{"formula": "Mo10WTa", "sg": "I4/mmm, tetragonal", "xc": "DFT-PBEsol", "computed energy gap [eV]": 0.00}
{"formula": "Sb (antimony)", "case": "film with its surfaces parallel to the (10-11) planes, ~11 Å thick, outermost Sb replaced by Bi", "xc": "DFT-PBEsol", "remark": "doubtful: a label or description may not fit the structure that was computed", "electronic density of states near the Fermi level (within about 0.2 eV) [states/eV per atom]": 0.120}
{"formula": "α-gallium(III) oxide", "case": "(0001) surface plane, 11.2 Å thick film", "xc": "DFT-PBEsol", "surface energy γ [J m-2]": 1.11}
{"formula": "HfZrTi2S8", "sg": "P2", "xc": "SevenNet-l3i5 (machine-learned potential)", "formation energy from the elements [eV/atom]": -1.29}
{"formula": "NiPd2IrGe2", "sg": "P-4m2, tetragonal", "xc": "DFT-PBE", "V/N [Å3/atom]": 14.9}
{"formula": "Sn5CGe4", "sg": "Imm2", "xc": "DFT-PBEsol", "density [g/cm^3]": 5.821, "⟨dNN⟩ [Å]": 2.469, "lattice parameter a [Å]": 4.152, "b [Å]": 20.93, "c-axis length [Å]": 5.881, "mean Sn NN distance [Å]": 2.401}
{"formula": "RuIr", "sg": "P-6m2", "xc": "DFT-PBE", "electronic density of states near the Fermi level (within about 0.2 eV) [states/eV per atom]": 0.915, "⟨vF⟩ [10⁵ m/s]": 5.303}
{"formula": "cubic sodium selenoantimonate", "case": "point defect P_Se, on 1 of 16 sublattice sites", "xc": "DFT-PBEsol", "lattice parameter a [Å]": 7.383, "average nearest-neighbor distance at the doped site [Å]": 2.431, "lattice volume change on a per-atom basis [%]": -0.954}
{"formula": "Ca2NI", "sg": "R-3m, rhombohedral", "case": "(11-20) surface plane, 7.5 Å thick film", "xc": "HSE06@PBE", "IP [eV]": 4.11}
{"formula": "ordered W0.5Mo0.5N", "sg": "P3m1, trigonal", "case": "point defect C_i×, 36-atom supercell, referenced to the pure elements", "xc": "DFT-PBEsol", "remark": "doubtful", "defect formation energy [eV]": 0.97}
{"formula": "tetragonal BaTiO3", "sg": "P4mm", "case": "neutral O vacancy (next to 2 Ti), 30-atom cell", "xc": "DFT-PBEsol", "mean radial shift ⟨Δr⟩ of the defect's first neighbours (negative if inward) [Å]": 0.097, "maximum host-atom displacement [Å]": 0.141}
{"formula": "NbOSe", "sg": "P63mc", "case": "sheet, 1 layer", "xc": "PBE+D3(BJ)", "computed energy gap [eV]": 0.00}
{"formula": "ordered In0.4Ga0.2Al0.4Sb", "sg": "R3m, rhombohedral", "xc": "DFT-PBE", "lattice parameter a [Å]": 4.520, "c-axis length [Å]": 55.34, "density [g/cm^3]": 4.895, "⟨dNN⟩ [Å]": 2.738, "shortest interatomic distance [Å]": 2.694}
{"formula": "NaLiCO3 (lithium sodium carbonate)", "sg": "C2/m, monoclinic", "xc": "DFT-r2SCAN", "V/N [Å3/atom]": 10.6, "lab value": "NaLiCO3 (P1): volume = 10.78 Å³/atom (295 K, diffraction)"}
{"formula": "Al4GeO8", "sg": "C2/m, monoclinic", "case": "(001) surface plane, 7.6 Å thick film", "xc": "HSE06@PBE", "IP [eV]": 7.88}
{"formula": "CuAl2 (copper dialuminide)", "sg": "I4/mmm, tetragonal", "case": "point defect Pt_Cu, on 1 of 9 sublattice sites", "xc": "PBE+D3(BJ)", "lattice parameter a [Å]": 2.747, "c-axis length [Å]": 11.23, "mean distance between the dopant and its 12 nearest neighbours [Å]": 2.681, "lattice volume change on a per-atom basis [%]": 0.746}
{"formula": "1T-hafnium disulphide", "case": "two-dimensional (2D) nanosheet, 3 ML", "xc": "PBE+D3(BJ)", "CBM depth below vacuum [eV]": 5.23}
{"formula": "AgCuSc2", "sg": "Fm-3m, cubic", "xc": "DFT-PBE", "mixing enthalpy with respect to Pm-3m ScAg and Pm-3m ScCu [meV per atom]": 24.11, "ν_VRH": 0.326, "isotropic aggregate VP [km/s]": 4.769, "transverse acoustic velocity vT in polycrystalline form [km/s]": 2.423, "elastic Debye temperature θD [K]": 304.0}
{"formula": "SnHfCaBaO6", "sg": "I-4, tetragonal", "xc": "DFT-PBE", "me* [m0]": 0.40}
{"formula": "VTiSi4", "sg": "Amm2, orthorhombic", "case": "(010) surface plane, 5.2 Å thick film", "xc": "DFT-PBE", "electronic density of states near the Fermi level (within about 0.2 eV) [states/eV per atom]": 0.749}
{"formula": "rock-salt lead(II) selenide", "xc": "rVV10+SOC", "isotropic aggregate VP [km/s]": 3.240, "transverse acoustic velocity vT in polycrystalline form [km/s]": 1.805, "elastic Debye temperature θD [K]": 192.1, "lab value": "longitudinal speed of sound = 3200 m/s, or 3.2 km/s (300 K, ultrasonic pulse-echo), transverse speed of sound = 1760 m/s (NaCl type), Debye temperature = 138 K (cubic, single crystal)"}
{"formula": "PbTiO3 (PTO)", "sg": "Cmm2, orthorhombic", "case": "point defect N_O (2-fold site), biaxial ε∥ = -2.4% on (110), doping level 1/24", "xc": "DFT-PBE", "total spin moment ms of the cell [μ_B]": 1, "maximum spin magnetic moment on a single atom [μ_B]": 0.486}
{"formula": "ordered Ba0.5Sr1.5ZrO4", "sg": "Amm2, orthorhombic", "xc": "DFT-PBEsol", "remark": "doubtful", "reciprocal of the direction-averaged inverse hole effective mass [m0]": 1.744}
{"formula": "BaSi2 (barium disilicide)", "sg": "P6/mmm, hexagonal", "xc": "PBE+D3", "electronic density of states near the Fermi level (within about 0.2 eV) [states/eV per atom]": 0.521}
{"formula": "In2Cu3Ag3", "sg": "Pmm2, orthorhombic", "xc": "r2SCAN+rVV10", "electronic density of states near the Fermi level (within about 0.4 eV) [states/eV per atom]": 0.286}
{"formula": "LiB2C4", "sg": "Amm2, orthorhombic", "case": "(010) surface plane, 11.8 Å thick film", "xc": "DFT-PBEsol", "work function φ [eV]": 5.94}
{"formula": "InSc2Y2N5", "sg": "C2/m, monoclinic", "xc": "PET-OMat-S+D3(BJ) (machine-learned potential)", "formation energy from the elements [eV/atom]": -1.57}
{"formula": "ordered Ga0.2Al0.8N", "sg": "R3m, rhombohedral", "xc": "DFT-r2SCAN", "remark": "doubtful: it includes the strain energy of another functional's geometry", "formation energy from the elements [eV/atom]": -1.46}
{"formula": "CrAu3", "sg": "Pm-3m", "case": "(111) surface, 9.3 Å film", "xc": "DFT (LDA)", "computed energy gap [eV]": 0.00}
{"formula": "monoclinic ZrO2", "sg": "P21/c", "case": "(010) surface, 10.5 Å film", "xc": "DFT-PBEsol", "CBM depth below vacuum [eV]": 1.59, "lab value": "ZrO2 (phase not stated): electron affinity = 2.4 eV"}
{"formula": "L12 CdPt3", "case": "(111) surface plane, 6.9 Å thick film", "xc": "DFT-r2SCAN", "⟨dNN⟩ [Å]": 2.789, "z_max − z_min of the slab's atomic positions [Å]": 5.127, "shortest interatomic distance [Å]": 2.775}
{"formula": "ideal beta-cristobalite germania", "sg": "Fd-3m, cubic", "xc": "DFT-PBE", "lattice parameter a [Å]": 7.996, "density [g/cm^3]": 2.719, "⟨dNN⟩ [Å]": 1.731, "avg. distance from Ge to its 4 NNs [Å]": 1.731, "lab value": "GeO2 (amorphous): density = 3.65 g/cm³ (293 K)"}